G0W0 with spin-orbit coupling run on As1 S3 Tl3 (R3m) finished: calculated bandgap = 1.8 eV
PBE run on Cu1 Li1 O1 (I4/mmm) finished: calculated bandgap = 1.4 eV
r2SCAN+rVV10 run on Rb2Se3 (Cmc21) finished: calculated bandgap = 1.0 eV
r²SCAN run on Al2CrSe4 (I4/m) finished: calculated bandgap = 1.9 eV
PBE run on Li2 Si1 Zn1 (P6_3/mmc) finished: calculated bandgap = 0.0 eV
HSE06 run on Cu1 K1 Se3 Zr1 (Cmcm) finished: calculated bandgap = 1.0 eV [lab value: band gap = 0.9 eV (powder, diffuse reflectance)]
HSE06 run on Ag1 Al1 Na2 P2 (Ibam) finished: calculated bandgap = 1.8 eV
r2SCAN+rVV10 run on P1 Ru1 S1 (P2_1/c) finished: calculated bandgap = 1.4 eV